Computed values

formula  symmetry  case  method  remark  result  experiment
Pt3Mg7  Im-3m  -  MACE-MPA-0 (machine-learned potential)  -  bulk modulus 65 GPa  -
YInOS2  P4/nmm  -  r2SCAN  doubtful  reciprocal of the direction-averaged inverse hole effective mass 0.765 mₑ  -
MoFe$_{2}$Pt$_{3}$  P4/mmm  -1.6% biaxial strain in the (001) plane  PBEsol  doubtful  E$_{strain}$ 9.023 meV per atom  -
TaNbCo$_{3}$Al$_{3}$  P4mm  +1% biaxial strain in the (001) plane  PBEsol  -  calculated E$_{g}$ 0.00 eV  -
TiFeNiGa  F-43m  -  PBEsol  not the ground state; doubtful  net magnetic moment μ 0.19 μ_B/atom  -
RbFeI$_{3}$  P6$_{3}$/mmc  spins up-down-up-down  LDA  -  DOS within ~0.4 eV of E$_{F}$ 0.828 states/eV per atom; largest atomic spin magnetic moment 3.229 μB; ΔE vs. the FM-start solution 63.39 meV per Fe atom  -
Ni2AgCu5  C2/m  +3% uniaxial strain along [001]  EAM (force field)  -  cell volume per atom 12.6 Å³ per atom  -
KRb5Ag2Br4  C2/m  -  PBEsol  -  electron effective mass m* 0.67 mₑ  -
SiC  P3m1  +1.5% shear strain between [11-20] and [0001]  GFN1-xTB (tight binding)  -  calculated minimum direct energy gap 2.893 eV  unstrained SiC (3C, F-43m): smallest direct gap = 6.0 eV (298 K)
C$_{8}$H$_{20}$AuF$_{6}$N$_{4}$P  C2/m  -  r2SCAN+rVV10  doubtful: the k-points may have missed a band edge, or a crossing of bands  calculated minimum direct energy gap 3.822 eV  -
Al3NbW2Ag2  Pmm2  at 3 GPa  PBEsol  -  DOS within ~0.2 eV of E$_{F}$ 0.455 states/eV per atom  -
BaRuGeO$_{6}$  P312  -  SevenNet-l3i5 (machine-learned potential)  -  lowest ω$_{opt}$(Γ) (< 0 if imaginary) 79.00 cm^-1  -
MgTeMoO6  P21212  +3% biaxial strain in the (001) plane  HSE06+BSE  -  E$_{B}$ of the lowest-lying direct exciton 0.879 eV; E$_{X}$ (lowest bright state) 3.543 eV; 589 nm refractive index with excitonic contributions included 2.305  -
WCl$_{6}$ (tungsten hexachloride)  P$\bar{3}$1m  -  r2SCAN+D3(BJ)  -  cell volume per atom 25.4 Å³ per atom  WCl6 (R-3): volume = 25.50 Å³/atom (diffraction)
TaMn$_{2}$S$_{6}$  C2/m  no spin  r2SCAN+D3(BJ)  -  cell volume per atom 16.7 Å³ per atom  -
FeCo$_{2}$Pt$_{5}$Ni$_{2}$  P2/m  -  LDA  -  net magnetic moment μ 0.96 μ_B/atom  -